Computed values

trigonal TlGaSTe [P3m1, #156]
functional: HSE06+D3(BJ)
theoretical band gap: 0.00 eV

monoclinic InAl2P3 [C2/m, #12], at 0.5 GPa
functional: LDA
theoretical band gap: 0.47 eV

tetragonal BeMn3Te4 [P-4m2, #115], on the lattice of BeZn3Te4
functional: PBEsol+DMFT
largest lasting moment of a d shell in the paramagnet: 4.753 μB
largest instantaneous moment of a d shell: 4.779 μB

hexagonal Y2Ag [P-62m, #189]
functional: r2SCAN
lattice constant a: 7.579 Å
lattice constant c: 4.985 Å
density: 5.739 g/cm³
mean distance to the nearest neighbour: 2.932 Å
shortest distance from Y to its first shell of neighbours: 2.827 Å
longest distance from Y to its first shell of neighbours: 3.993 Å

cubic SrTiO3, +3% shear strain between [001] and [110]
functional: PBEsol
electron effective mass: 0.54 m_e
experiment: SrTiO3 (Pm-3m): electron mass 1.8 mₑ (roughly, a density-of-states mass, at light doping, below 9 K, from the electronic specific heat, on Nb-doped single crystals)

orthorhombic WNi3 [Pmmn, #59]
functional: PBEsol
bulk modulus: 275 GPa

monoclinic Sr6As3P [Cm, #8]
functional: mTASK
hole mass (harmonic mean over directions): 0.560 m_e

Mn4AuC2As [P-6m2]
functional: vdW-DF-cx
formation energy: -0.08 eV/atom

Sr3TiFe2O9 [P4/mmm]
functional: rSCAN
reflectance at 589 nm: 35.38 %
refractive index at 589 nm: 2.774
extinction coefficient at 589 nm: 1.712
refractive index at 193 nm: 1.398
extinction coefficient at 193 nm: 0.788

chalcopyrite CuAlTe2
functional: PET-OMAD-S (machine-learned potential)
volume: 27.0 Å³/atom

orthorhombic BaSrRhH5 [Imm2, #44], -2.4% uniaxial strain along [100]
functional: r2SCAN
volume: 14.9 Å³/atom

β-O [R-3m], +1% biaxial strain in the (0001) plane
functional: r2SCAN+D3(BJ)+SOC
largest spin moment on one atom: 0.832 μB
largest orbital moment on one atom, in size: 0.000 μB

tetragonal Au2CuIn [I4/mmm, #139]
functional: HISS
theoretical band gap: 0.00 eV

tetragonal V7Cu [I4/mmm, #139]
functional: r2SCAN
density of states within about 0.2 eV of the Fermi level: 1.136 states/eV per atom
shear modulus (Hill average): 46.91 GPa
Young's modulus (Hill average): 130.1 GPa
elastic constant C11: 260.4 GPa
elastic constant C12: 158.6 GPa
elastic constant C13: 155.1 GPa

tetragonal Nb3Al [P4/mmm, #123]
functional: PBEsol
remark: doubtful
mean Fermi velocity: 3.565 10⁵ m/s

Ru3Ge [Fm-3m]
functional: SCAN+rVV10
density of states within about 0.2 eV of the Fermi level: 0.947 states/eV per atom
mean Fermi velocity: 2.807 10⁵ m/s
spin polarisation near the Fermi level: 22.42 %
largest spin moment on one atom: 1.581 μB